DFT results

We ran PBE on LiSbO2 (Pmma, no. 51) (+3% (001) biaxial strain) and found that its mean in-plane stress, positive in tension is 4.971 GPa.

When MnNbSe4 (P-6m2) is calculated with PBE (remark: doubtful: it includes the strain energy of another functional's geometry), the formation energy is -0.62 eV/atom.

We ran MACE-MPA-0 (machine-learned potential) on Ba2GaTaO6 (P4/mmm, no. 123) (+2.4% (100) biaxial strain) and found that its volume is 14.3 Å³/atom.

We ran PBE on a sheet of HfTiS4 (+1% biaxial strain in its plane) and found that its mean distance to the nearest neighbour is 2.477 Å, its height between the outermost atoms is 2.873 Å, its shortest distance from Hf to its first shell of neighbours is 2.545 Å and its longest distance from Hf to its first shell of neighbours is 2.548 Å.

We ran PET-OMat-S+D3(BJ) (machine-learned potential) on cubic perovskite CsSrF3 and found that its lowest optical phonon at the zone centre (negative if imaginary) is 43.63 cm⁻¹.

We ran PET-MAD-S 1.6 (machine-learned potential) on Ir2Pd (I4/mmm) (-4.5% uniaxial strain along [001], other dimensions held) and found that its lowest optical phonon at the zone centre (negative if imaginary) is 139.3 cm⁻¹.

We ran PBEsol on LaYAl2O6 (I-42m, no. 121) and found that its calculated smallest direct gap is 3.619 eV.

We ran LAK on BiSb3S6 (R3m) and found that its hole mass (harmonic mean over directions) is 0.279 m_e.

When YSc2Al3N6 (C2/m) (+1% biaxial strain in the (001) plane) is calculated with PBEsol, the electron effective mass is 0.36 m_e.

We ran PBEsol on PtIn2 (Fm-3m, no. 225) (under 4 GPa) and found that its volume is 20.9 Å³/atom. Experiment gives PtIn2 (Fm-3m) at ambient pressure a volume of 21.37 Å³/atom (diffraction).

When HfTi3Si8 (Amm2, no. 38) is calculated with r2SCAN, the lattice constant a is 7.166 Å, the lattice constant b is 3.566 Å, the lattice constant c is 13.83 Å, the density is 5.138 g/cm³ and the mean distance to the nearest neighbour is 2.500 Å.

We ran HSE06@PBE on orthorhombic BaPbO3 (+0.8% (001) biaxial strain) (remark: doubtful: the step to a band edge, which was taken from another method's bands, may not hold here) and found that its calculated band gap is 0.36 eV.

When SnPb5C4Ge2 (P3m1, no. 156) (under 0.5 GPa) is calculated with PBEsol, the density of states within about 0.4 eV of the Fermi level is 0.240 states/eV per atom.

When Sn2SbS2I3 (Cmcm, no. 63) (+1% (010) biaxial strain) is calculated with rev-vdW-DF2, the lattice constant a is 4.323 Å, the lattice constant b is 13.95 Å, the lattice constant c is 16.19 Å, the density is 5.469 g/cm³, the mean distance to the nearest neighbour is 2.911 Å and the shortest distance from S to its first shell of neighbours is 2.632 Å. As measured, Sn2SbS2I3 (Cmcm) has a = 4.275 Å (single crystal, single-crystal X-ray diffraction, on the paper's own axes). As measured, unstrained Sn2SbS2I3 (orthorhombic, Cmcm) has a density of 5.44 g/cm³ (X-ray density).

When Ga4Sb3As (Cm, no. 8) (+1% (001) biaxial strain) is calculated with BLYP+D3, the volume is 29.6 Å³/atom.

When RuNiSi2 (P21, no. 4) is calculated with MACE-MPA-0+D3(BJ) (machine-learned potential), the bulk modulus is 240 GPa.